Calculated properties

With GGA-PBE, we obtain for Nb3MoRu5Co3 [Pmm2, no. 25] (-1% strain applied along the [001] axis) a lattice constant a of 3.765 Å, a lattice constant b of 3.855 Å, a lattice constant c of 11.62 Å, a density of 10.40 g/cm³, a mean distance to the nearest neighbour of 2.642 Å and a shortest distance from Nb to its first shell of neighbours of 2.567 Å.
Calculations on TaMo2 [Fmmm, no. 69] with GGA-PBE yield a lattice constant a of 3.205 Å, a lattice constant b of 4.596 Å, a lattice constant c of 13.46 Å, a density of 12.49 g/cm³, a mean distance to the nearest neighbour of 2.727 Å and a shortest distance from Mo to its first shell of neighbours of 2.697 Å.
When AlH3 (Pnnm) is measured, a = 5.381, b = 7.356, c = 5.775 Å (293 K, diffraction, on the paper's own axes). When unstrained AlH3 (R-3c) is measured, the density is 1.48 g/cm³. Calculations on AlH3 [Pnnm] (-4.5% biaxial strain in the (010) plane) with GGA-PBEsol yield a lattice constant a of 5.181 Å, a lattice constant b of 7.533 Å, a lattice constant c of 5.492 Å, a density of 1.395 g/cm³, a mean distance to the nearest neighbour of 1.685 Å and a shortest distance from Al to its first shell of neighbours of 1.651 Å.
With GGA-PBE, we obtain for InGaAl4N6 [Cm] (-2% biaxial strain in the (010) plane) a lattice constant a of 11.60 Å, a lattice constant b of 3.251 Å, a lattice constant c of 7.461 Å, a density of 4.596 g/cm³, a mean distance to the nearest neighbour of 1.906 Å and a shortest distance from In to its first shell of neighbours of 2.080 Å.
Calculations on CoNiW2O8 [C2/m, no. 12] with PBE+U yield a lattice constant a of 9.777 Å, a lattice constant b of 8.911 Å, a lattice constant c of 7.900 Å and a β of the conventional cell of 114.3 °.
Calculations on Rh6PbGe [P-6m2] (+2.4% biaxial strain in the (0001) plane) with GGA-PBE yield a lattice constant a of 5.763 Å, a lattice constant c of 4.367 Å, a density of 11.86 g/cm³, a mean distance to the nearest neighbour of 2.733 Å, a shortest distance from Rh to its first shell of neighbours of 2.717 Å and a longest distance from Rh to its first shell of neighbours of 3.046 Å.
Calculations on HfZr2CN2 [P3m1] (at 6 GPa) with GGA-PBE yield a lattice constant a of 3.242 Å, a lattice constant c of 7.921 Å, a density of 9.234 g/cm³, a mean distance to the nearest neighbour of 2.276 Å, a shortest distance from N to its first shell of neighbours of 2.267 Å and a longest distance from N to its first shell of neighbours of 2.319 Å.
With GGA-PBEsol, we obtain for Sr2RuFeO6 [P4/mmm] a lattice constant a of 5.516 Å, a lattice constant c of 3.801 Å, a density of 6.147 g/cm³ and a mean distance to the nearest neighbour of 2.080 Å.
Calculations on a freestanding sheet of Sn2WCrS8 with GGA-PBEsol yield a lattice constant a of 3.144 Å, a lattice constant b of 9.269 Å, a mean distance to the nearest neighbour of 2.278 Å, a height between the outermost atoms of 8.962 Å, a shortest distance from Sn to its first shell of neighbours of 2.502 Å and a longest distance from Sn to its first shell of neighbours of 2.525 Å.
Calculations on germanium carbide [I-4m2, no. 119] with GGA-PBEsol yield a lattice constant a of 3.202 Å, a lattice constant c of 23.84 Å, a density of 5.750 g/cm³ and a mean distance to the nearest neighbour of 1.910 Å.
With r2SCAN+D3(BJ), we obtain for Pt2S2SeTe [C2/m, no. 12] (+0.5% strain applied along the [010] axis) a lattice constant a of 12.54 Å, a lattice constant b of 3.714 Å, a lattice constant c of 12.74 Å, a density of 8.438 g/cm³, a mean distance to the nearest neighbour of 2.450 Å and a shortest distance from Te to its first shell of neighbours of 2.624 Å.
In experiments on CePdBi (F-43m), a = 6.818 Å (powder, X-ray diffraction). With GGA-PBE, we obtain for CePdBi [F-43m] a lattice constant a of 6.864 Å, a density of 9.355 g/cm³ and a mean distance to the nearest neighbour of 2.972 Å.
Calculations on Sc3AlN4 [Pmmm, no. 47] (+1.5% (100) biaxial strain) with r²SCAN yield a lattice constant a of 3.089 Å, a lattice constant b of 4.518 Å, a lattice constant c of 6.305 Å, a density of 4.112 g/cm³, a mean distance to the nearest neighbour of 2.177 Å and a shortest distance from N to its first shell of neighbours of 2.129 Å.
With GGA-PBEsol, we obtain for PtCoNiSi6 [P3m1, no. 156] (P = 4.5 GPa) a lattice constant a of 3.806 Å, a lattice constant c of 9.607 Å, a density of 6.630 g/cm³, a mean distance to the nearest neighbour of 2.291 Å and a mean distance from the Pt site to its 8 nearest neighbours of 2.449 Å.
With PBE+U, we obtain for Sm2CoPtO6 [P2_1/c, no. 14] a lattice constant a of 5.407 Å, a lattice constant b of 5.844 Å, a lattice constant c of 9.446 Å and a β of the conventional cell of 124.8 °.
Calculations on MgZnO2 [R-3m, no. 166] (-2% strain applied along the [0001] axis) with GGA-PBEsol yield a lattice constant a of 3.022 Å, a lattice constant c of 14.33 Å, a density of 5.349 g/cm³, a mean distance to the nearest neighbour of 2.105 Å, a shortest distance from O to its first shell of neighbours of 2.096 Å and a longest distance from O to its first shell of neighbours of 2.133 Å.
With GGA-PBEsol, we obtain for a freestanding sheet of VFeBr6 (remark: not the ground state) a lattice constant a of 6.356 Å, a mean distance to the nearest neighbour of 2.491 Å, a height between the outermost atoms of 2.871 Å, a shortest distance from Br to its first shell of neighbours of 2.486 Å and a longest distance from Br to its first shell of neighbours of 2.529 Å.
With GGA-PBE, we obtain for B3Al2Sb5 [I-4m2, no. 119] (+1% (001) biaxial strain) a lattice constant a of 4.005 Å, a lattice constant c of 28.81 Å, a density of 4.995 g/cm³, a mean distance to the nearest neighbour of 2.421 Å, a shortest distance from Al to its first shell of neighbours of 2.630 Å and a longest distance from Al to its first shell of neighbours of 2.630 Å.
With DFT-LDA, we obtain for HfZrCN [Cm] (-1.6% uniaxial strain along [100]) a lattice constant a of 10.51 Å, a lattice constant b of 3.235 Å, a lattice constant c of 9.106 Å, a density of 10.48 g/cm³, a mean distance to the nearest neighbour of 2.255 Å and a shortest distance from C to its first shell of neighbours of 2.244 Å.
Calculations on Cs2LiMoF6 [Fm-3m, no. 225] with GGA-PBEsol yield a lattice constant a of 8.575 Å, a density of 5.084 g/cm³ and a mean distance to the nearest neighbour of 2.276 Å.
With GGA-PBEsol, we obtain for Hf3Zr [Pmm2, no. 25] (P = 2 GPa) a lattice constant a of 3.153 Å, a lattice constant b of 4.996 Å, a lattice constant c of 5.448 Å, a density of 12.13 g/cm³, a mean distance to the nearest neighbour of 3.087 Å and a shortest distance from Hf to its first shell of neighbours of 3.085 Å.
With r²SCAN, we obtain for Li4AlGa3O8 [P1, no. 1] (+2.4% (001) biaxial strain) a lattice constant a of 5.099 Å, a lattice constant b of 5.497 Å, a lattice constant c of 6.223 Å, a density of 3.731 g/cm³, a mean distance to the nearest neighbour of 1.860 Å and a shortest distance from Al to its first shell of neighbours of 1.776 Å.
Calculations on MgSnPbBr6 [P312, no. 149] (P = 6 GPa) with GGA-PBEsol yield a lattice constant a of 6.775 Å, a lattice constant c of 6.153 Å, a density of 5.632 g/cm³, a mean distance to the nearest neighbour of 2.639 Å, a shortest distance from Pb to its first shell of neighbours of 2.899 Å and a longest distance from Pb to its first shell of neighbours of 2.899 Å.
Calculations on Ca5Fe2V3O14 [P1, no. 1] with PBE+U yield a lattice constant a of 5.560 Å, a lattice constant b of 5.644 Å and a lattice constant c of 11.23 Å.